Computed values

ThTi2O6 (C2/c)
functional: DFT (r2SCAN)
formation energy from the elements: -3.61 eV atom⁻¹
experimental value: ThTi2O6 (C2/m): formation enthalpy = -3097 kJ/mol, or -3.566 eV/atom (298 K, oxide melt drop solution calorimetry)

FePt3Be2 (P4/mmm)
functional: DFT (r2SCAN)
E_form of the lowest-energy stoichiometric antisite pair: 1.41 eV

(102)-oriented HgInAlSe4 surface (I-4, no. 82)
functional: r2SCAN+rVV10
surface energy γ: 0.59 J/m2

(10-10)-oriented ScNi5 surface (P6/mmm, no. 191)
functional: the study of adsorption in BEEF-vdW (on RPBE's structures)
BEEF-vdW ensemble uncertainty in the H adsorption energy: 0.09 eV
BEEF-vdW ensemble uncertainty in the S adsorption energy: 0.15 eV
BEEF-vdW error estimate for the adsorption energy of hydrogen relative to that of sulfur: 0.15 eV